Task: estimate the SG4 result for CsInSe2 (I-4m2).
Answer: volume 32.1 Å³ per atom

Task: estimate the PET-OMAD-S (machine-learned potential) result for LaPd4Ag2 (I4/mmm).
Answer: volume 17.8 Å³ per atom

Task: estimate the PET-OMat-S (machine-learned potential) result for Mn2NiSi (P4/mmm).
Answer: volume 11.5 Å³ per atom

Q: What does HSE06 give for Ag4TiTeS3 (Cm)?
A: The volume is 24.3 Å³ per atom.

Task: estimate the HSE06 result for Pt2CuAl (P4/mmm).
Answer: volume 13.8 Å³ per atom

Experimentally, unstrained Sc2Si2O7 (C2/m) has a volume of 11.47 Å³/atom (diffraction).
Q: What does r2SCAN+D3(BJ)-ATM give for thortveitite (Sc2Si2O7) (C2/m) (-1.5% biaxial strain in the (100) plane)?
A: The volume is 11.2 Å³ per atom.

Task: estimate the PBEsol result for Y2CuZnAs2O2 (P-4m2) (+1.6% biaxial strain in the (110) plane).
Answer: volume 16.7 Å³ per atom

Task: estimate the PBEsol result for Hf8Pd (I4/mmm).
Answer: volume 20.6 Å³ per atom

Q: What does PBEsol give for GeSi5 (Cmc21)?
A: The volume is 22.0 Å³ per atom.

Q: What does HSE06 give for Rb2TiF4Cl2 (C2/m)?
A: The volume is 22.4 Å³ per atom.

Q: What does rev-vdW-DF2 give for Y2HfP3 (P-3m1)?
A: The volume is 20.6 Å³ per atom.

Q: What does vdW-DF3-opt1 give for LaTlS2 (R-3m)?
A: The volume is 28.3 Å³ per atom.

Q: What does PET-OMat-S (machine-learned potential) give for CaSnTe2 (C2/m)?
A: The volume is 33.0 Å³ per atom.

Experiment gives unstrained OsB2 (Pmmn) a volume of 9.18 Å³/atom (diffraction).
Q: What does PBEsol give for orthorhombic OsB2 (Pmmn) (+2% biaxial strain in the (001) plane)?
A: The volume is 9.3 Å³ per atom.

Task: estimate the PBEsol result for MnRhPtZn (F-43m).
Answer: volume 13.6 Å³ per atom

Task: estimate the r²SCAN result for Al3B2As5 (R3m).
Answer: volume 19.3 Å³ per atom